[PET-OMat-S (machine-learned potential)] LiCuS (P4_2/mmc): average volume per atom = 14.4 Å³/atom
[PBE] Cs5AgSeS2 (Cm): average volume per atom = 44.3 Å³/atom
[LDA] MgHgS2 (R3m): average volume per atom = 23.3 Å³/atom
[PET-MAD-S 1.6+D3(BJ) (machine-learned potential)] B4Sb3P (P-43m): average volume per atom = 16.0 Å³/atom
[r2SCAN+D3(BJ)-ATM] As2SSeBrCl (Pm): average volume per atom = 24.3 Å³/atom
[PET-OMat-S (machine-learned potential)] Ti3NbN4 (I4/mmm): average volume per atom = 10.0 Å³/atom
[PBE+D3(BJ)] In2SeS (P3m1): average volume per atom = 27.7 Å³/atom
[WC] NaSn3 (Pm-3m): average volume per atom = 26.2 Å³/atom
[PET-OMAD-S (machine-learned potential)] InAl3P4 (P3m1): average volume per atom = 21.6 Å³/atom
[PBE+D3(BJ)] NbWS3Se (C2/m): average volume per atom = 18.6 Å³/atom
[PBEsol] HgZnSnSe3S (P1): average volume per atom = 26.0 Å³/atom
[LDA] hexagonal ZnSe: average volume per atom = 21.8 Å³/atom; vs measured: volume 22.39 Å³/atom (diffraction)
[PBEsol] ZnO: average volume per atom = 11.9 Å³/atom; vs measured: volume 11.90 Å³/atom (293 K, diffraction)
[SevenNet-0 (machine-learned potential)] In3Al2As5 (Imm2): average volume per atom = 27.0 Å³/atom
[LDA] Ga3PO7 (R3m): average volume per atom = 10.8 Å³/atom; vs measured: volume 11.06 Å³/atom (293 K, diffraction)
[SevenNet-l3i5+D3(BJ) (machine-learned potential)] Sb2Se2Te (R-3m): average volume per atom = 27.6 Å³/atom; vs measured: Sb2Se2Te (R3m): volume 28.79 Å³/atom (diffraction)